Q: What does r²SCAN give for fluor-topaz (Al₂F₂O₄Si)?
A: The calculated band gap is 6.93 eV.

Q: What does r2SCAN+rVV10 give for AgMn2InTe4 (I-42m)?
A: The calculated band gap is 1.48 eV.

Q: What does r²SCAN give for Ba2Cu2US5 (C2/m)?
A: The calculated band gap is 0.54 eV.

Task: estimate the r²SCAN result for divanadium trisulfide (V₂S₃) (P-1, no. 2).
Answer: calculated band gap 0.00 eV

Q: What does r2SCAN+U give for NiO₆RhTa (P4₂nm, no. 102)?
A: The calculated band gap is 0.35 eV.

Task: estimate the r2SCAN+U result for Sr2CoMoO6 (P-1).
Answer: calculated band gap 1.88 eV

Task: estimate the r²SCAN result for BaMgO₈S₂ (R-3, no. 148).
Answer: calculated band gap 7.01 eV

Q: What does r²SCAN give for Ag2CdSiS4 (I-42m)?
A: The calculated band gap is 1.41 eV.
Experimentally, Ag2CdSiS4 (Pmn21) has a band gap of 2.56 eV (powder, diffuse reflectance).

Task: estimate the r2SCAN+rVV10 result for AlAsGaSb (R3m, no. 160).
Answer: calculated band gap 0.00 eV

Task: estimate the r²SCAN result for Ca₂LaO₆Ta (Pc, no. 7).
Answer: calculated band gap 4.56 eV

Q: What does r²SCAN give for Sr2Pb2DyCu3O8 (P4/mmm) (remark: 4f levels left out)?
A: The calculated band gap is 0.49 eV.

Q: What does r²SCAN give for Nd2Sn2O7 (Fd-3m) (remark: 4f levels left out)?
A: The calculated band gap is 3.55 eV.
In the lab, Nd2Sn2O7 (Fd-3m) shows a band gap of 3.5 eV (pyrochlore).